formula & symmetry & theory & volume [Å³/atom] & lab value \\
\hline
HgTeO4 & C2/c & HSE06 & 17.5 & - \\
Mg3ZnO4 & Pmn21 & HSE06 & 11.8 & - \\
HfMgN2 & R-3m & r2SCAN+rVV10 & 11.1 & - \\
CaGa2O4 (calcium gallate) & P2_1 & r2SCAN+rVV10 & 13.1 & CaGa2O4 (P21/c): volume 13.29 Å³/atom (diffraction) \\
Nb3P & I-4 & r2SCAN & 16.5 & - \\
chalcopyrite silver aluminum telluride & - & r2SCAN & 30.7 & volume 29.31 Å³/atom (diffraction) \\
α2-trititanium aluminide & - & PBEsol & 16.1 & volume 16.72 Å³/atom (300 K, diffraction) \\
Pr3Sb2Te & Immm & r2SCAN+rVV10 & 32.9 & - \\